| formula | symmetry | system | method | remark | ΔEf [eV atom⁻¹] | measured |
|---|---|---|---|---|---|---|
| orthorhombic Ba2SiO4 | Pnma | - | vdW-DF-cx | doubtful: it includes the strain energy of another functional's geometry | -3.31 | formation enthalpy -2287.8 kJ/mol (298 K) |
| Cs2NaGdCl6 double perovskite | - | - | PBE+U | - | -2.53 | formation enthalpy -2380 kJ/mol (ideal cryolite (elpasolite), cubic, single crystal, 298 K, solution calorimetry with thermochemical cycle) |
| rhombohedral MgZnSSe | No. 160 | - | PBE | - | -0.86 | - |
| Ga4AsSb3 | Fmm2 | Amm2 order with 50% unlike pairs | vdW-DF | doubtful: it includes the strain energy of another functional's geometry | -0.17 | - |
| tetragonal LiO4I | No. 88 | - | PBEsol | doubtful: it includes the strain energy of another functional's geometry | -0.69 | - |
| orthorhombic CSiO4 | No. 44 | - | r2SCAN | - | -1.89 | - |
| orthorhombic MnCu2 | No. 62 | - | SevenNet-0 (machine-learned potential) | doubtful: it relaxed to a cell whose proportions differ from the given one's by over 8% | 0.16 | - |
| KScTi2O6 | Amm2 | - | SevenNet-l3i5 (machine-learned potential) | - | -2.89 | - |
| orthorhombic CdMnZnTe3 | No. 44 | - | PET-OMat-S (machine-learned potential) | - | -0.35 | - |
| rhombohedral Mn2AlNbS6 | No. 146 | - | LAK | doubtful: it includes the strain energy of another functional's geometry | -0.99 | - |
| Ge2SbBiO5 | P3m1 | - | LAK | doubtful: it includes the strain energy of another functional's geometry | -0.83 | - |
| orthorhombic YFeAl | No. 38 | - | PBE | - | -0.30 | - |